Q: What does MS1 give for aluminum antimonide (AlSb) in Pa-3?
A: The mean atomic volume is 27.1 Å³ per atom.
As measured, AlSb (F-43m) has a volume of 28.86 Å³/atom (diffraction).

Q: What does r2SCAN+D3(BJ)-ATM give for potassium calcium hafnium sulfide (K2CaHfS4) in P2/m?
A: The mean atomic volume is 24.2 Å³ per atom.

Task: estimate the PBEsol result for cerium tin oxide (CeSnO4) in P4/mmm ((001) in-plane biaxial strain of -3%).
Answer: mean atomic volume 11.7 Å³ per atom

Task: estimate the r2SCAN result for In2AlN3 in P-3m1.
Answer: lattice parameter along the a axis 3.150 Å, c lattice constant 7.807 Å, density ρ 7.390 g/cm3, ⟨d_NN⟩ 2.204 Å, shortest In–neighbor distance in the first coordination shell 2.283 Å and longest In–X distance (X = first-shell neighbor) 2.311 Å

Task: estimate the mBEEF result for SrCu2Ga intermetallic in C2/m.
Answer: mean atomic volume 21.0 Å³ per atom
As measured, SrCu2Ga (R-3m) has a volume of 20.96 Å³/atom (diffraction).

Task: estimate the PET-OMat-S (machine-learned potential) result for Ta5Ag intermetallic in P2/m.
Answer: mean atomic volume 18.1 Å³ per atom

Task: estimate the r2SCAN result for Au4Li intermetallic in I4/mmm (fixed Au4Cu cell).
Answer: ⟨d_NN⟩ 2.761 Å and ⟨d⟩ from the Li site to its 12 NNs 2.753 Å

Q: What does GW (G₀W₀@HSE06) give for sodium platinum telluride (NaPt2Te3) in R-3m?
A: The theoretical VBM–CBM gap is 1.04 eV.